crystal & symmetry & case & measured & functional & remark & result \\
\hline
CdC6 & P6/mmm & at 1.5 GPa & - & PET-OMat-S (machine-learned potential) & - & volume 16.3 Å³ per atom \\
CoMg$_{2}$ & P6$_{2}$22 & - & - & DFT (PBEsol) & - & formation energy 0.07 eV per atom \\
HfGe3O8 & Amm2 & - & - & DFT (LDA) & doubtful: it includes the strain energy of another functional's geometry & formation energy -2.27 eV per atom \\
Ba2LaSbO6 & R-3 & - & - & DFT (PBE) & - & hole mass (harmonic mean over directions) 7.490 m_e \\
NiPd & P$\bar{6}$m2 & AFM stacking of FM (10$\bar{1}$1) layers & - & DFT (PBE) & - & magnetic moment 0.00 μB per atom \\
SnTiPb$_{2}$O$_{6}$ & P4mm & [001] axis strained uniaxially by +0.5% & - & DFT (PBEsol) & - & calculated band gap 1.65 eV \\
PtSSe & - & two-dimensional crystal, biaxially strained in plane by +1% & - & DFT (PBEsol) & - & energy relative to the unstrained cell 2.012 meV/atom; mean in-plane stress, positive in tension 0.981 N/m \\
AlTiBi$_{2}$O$_{6}$ & P4/mmm & - & - & LAK & - & density of states within about 0.2 eV of the Fermi level 0.371 states/eV per atom \\
Cd$_{4}$SeTe$_{3}$ & Cm & - & - & DFT (PBE) & - & volume 34.6 Å³ per atom \\
SiMo$_{4}$Ge$_{7}$ & Pm & +1.5% (001) biaxial strain & - & DFT (r2SCAN) & - & lattice constant a 6.415 Å; lattice constant b 3.491 Å; lattice constant c 8.504 Å; density 8.024 g/cm³; mean distance to the nearest neighbour 2.596 Å; shortest distance from Mo to its first shell of neighbours 2.543 Å \\
rock-salt KBr & - & - & band gap 7.6 eV & GW (G0W0 from PBE) & - & calculated band gap 6.91 eV \\
GaIn$_{5}$P$_{5}$Sb & P3m1 & - & - & DFT (PBEsol) & - & elastic constant C44 23.44 GPa; Poisson's ratio (Hill average) 0.296; Vickers hardness (empirical estimate) 4.432 GPa; longitudinal speed of sound in a polycrystal 4.537 km/s; transverse speed of sound in a polycrystal 2.443 km/s; elastic Debye temperature 274.5 K \\
NbLaSn$_{2}$O$_{6}$ & Fm$\bar{3}$m & - & - & SevenNet-l3i5 (machine-learned potential) & without LO-TO splitting & highest zone-center phonon 795 cm⁻¹ \\
Ba2SiO4 & Pnma & at 6 GPa & Ba2SiO4 (Pnma): a = 7.507, b = 5.811, c = 10.22 Å (powder XRD, on the paper's own axes); Ba2SiO4 (Pnma) at ambient pressure: density 5.48 g/cm³ (Eu2+-activated phosphor) & DFT (PBEsol) & - & lattice constant a 7.361 Å; lattice constant b 5.611 Å; lattice constant c 9.917 Å; density 5.947 g/cm³; mean distance to the nearest neighbour 1.910 Å \\
AlZn$_{2}$Cu$_{3}$ & P4/mmm & - & - & DFT (PBE) & - & formation energy -0.13 eV per atom \\
Hf$_{2}$BaSrO$_{6}$ & P4/mmm & +1.6% (110) biaxial strain, out-of-plane dimension fixed & - & DFT (PBE) & - & mean distance to the nearest neighbour 2.270 Å; shortest distance from Ba to its first shell of neighbours 2.948 Å; longest distance from Ba to its first shell of neighbours 3.025 Å \\
MoHfCN & P3m1 & -1.2% (0001) biaxial strain & - & DFT (r2SCAN) & - & volume 11.4 Å³ per atom \\
Sn$_{2}$MgTeO$_{6}$ & Fm$\bar{3}$m & - & - & DFT (LDA) & - & calculated smallest direct gap 2.218 eV \\
Mn$_{3}$Sr$_{4}$P$_{5}$ & Amm2 & - & - & DFT (PBE) & - & lattice constant a 18.12 Å; lattice constant b 4.159 Å; lattice constant c 7.220 Å \\
Al$_{2}$GaYN$_{4}$ & P3m1 & - & - & DFT (PBE) & - & lowest optical phonon at the zone centre (negative if imaginary) 62.74 cm⁻¹; mean electronic relative permittivity 6.038; long-wavelength refractive index (mean over directions) 2.457; birefringence (extraordinary less ordinary index) -0.113 \\
CrTiCN & R3m & -2% biaxial strain in the (0001) plane & - & DFT (PBEsol) & doubtful & largest spin moment on one atom 0.866 μB \\
GaBiCu$_{2}$O$_{4}$ & P$\bar{3}$m1 & - & - & DFT (PBEsol) & - & elastic constant C13 115.4 GPa; elastic constant C33 361.5 GPa; elastic constant C44 17.61 GPa; Poisson's ratio (Hill average) 0.395; longitudinal speed of sound in a polycrystal 4.576 km/s; transverse speed of sound in a polycrystal 1.905 km/s \\
Al$_{2}$CuNi$_{2}$Pt & P4mm & - & - & DFT (r2SCAN) & - & density of states within about 0.2 eV of the Fermi level 0.430 states/eV per atom \\
WSe$_{2}$ & - & two-dimensional crystal, biaxially strained in plane by +1% & - & DFT (r2SCAN) & - & electron affinity 3.86 eV \\